First-principles data

## NiPtCu$_2$ (C2/m)
r2SCAN meta-GGA results
V/N: 12.3 A^3/atom

## BaCu$_3$Ti$_4$O$_{12}$ (Im-3)
r2SCAN meta-GGA results
V/N: 10.5 A^3/atom

## MnNi$_4$Pd (F-43m)
r2SCAN meta-GGA results
V/N: 12.0 A^3/atom

## LiZnAsO$_4$ (R3)
r2SCAN meta-GGA results
V/N: 12.7 A^3/atom

## MnPd$_6$Cu (P4/mmm)
r2SCAN meta-GGA results
V/N: 14.5 A^3/atom

## LiTl$_3$Ce$_2$Se$_6$ (C2/m)
r²SCAN+rVV10 results
V/N: 28.5 A^3/atom

## KWO(P2O7) (P21/c)
r²SCAN+U results
V/N: 14.4 A^3/atom
measured: volume 14.34 Å³/atom (293 K, diffraction)

## Cr$_2$AgAu$_9$ (P4/mmm)
r2SCAN meta-GGA results
V/N: 17.2 A^3/atom

## Mg3AgAu12 (P4/mmm)
r2SCAN meta-GGA results
V/N: 17.3 A^3/atom

## Li4CoFe3(PO4)4 (Pm)
r²SCAN+U results
V/N: 10.3 A^3/atom

## Mn3Sb2O4I4 (Cmce)
r²SCAN+U+rVV10 results
V/N: 25.5 A^3/atom

## BaInBrCl$_2$ (P2$_1$/m)
r²SCAN+rVV10 results
V/N: 33.4 A^3/atom